1. Bi1 Mn2 O5 (No. 55): r²SCAN+U bulk modulus 145 GPa [measured: bulk modulus = 138 GPa (synchrotron powder XRD in diamond anvil cell)]
2. C3 Fe7 (No. 62): HSE06 (remark: it relaxed far from the starting structure) energy of formation 0.34 eV per atom
3. B9 Ba1 Li1 O15 (No. 167): rVV10 lattice constant a 11.055 Å, lattice constant c 17.135 Å [measured: a = 10.964, c = 17.033 Å (293 K, diffraction)]
4. Na₃AlF₆ (sodium aluminum fluoride) (No. 14): RPBE lattice constant a 5.600 Å, lattice constant b 5.797 Å, lattice constant c 9.841 Å, cell angle β 124.64 degrees [measured: a = 5.414 Å (monoclinic alpha phase, 295 K, P21/n setting, diffraction, on the paper's own axes)]
5. zinc blende gallium arsenide: B3LYP isotropic shear modulus 45.7 GPa, isotropic Young's modulus 110 GPa, isotropic Poisson's ratio 0.205, elastic constant C11 106 GPa, elastic constant C12 40.2 GPa, elastic constant C13 40.2 GPa [measured: shear modulus = 47 GPa (polycrystal, 298 K), Young's modulus = 117 GPa, Poisson's ratio = 0.24, C11 = 118.77 GPa (β-ZnS type, single crystal, 298 K), C12 = 53.8 GPa (cubic, single crystal)]
6. Li(H₂SeO₃)(HSeO₃) (lithium trihydrogen selenite) (No. 7): rVV10 lattice constant a 5.482 Å, lattice constant b 7.906 Å, lattice constant c 7.150 Å, cell angle β 122.14 degrees
7. Li₂GeO₃ (lithium metagermanate) (No. 36): rVV10 (remark: without LO-TO splitting) top optical phonon 752 cm⁻¹
8. Cs₂CO₃ (cesium carbonate) (No. 14): BLYP energy of formation -1.75 eV per atom [measured: formation enthalpy = -1139.7 kJ/mol, or -1.9687 eV/atom (298 K)]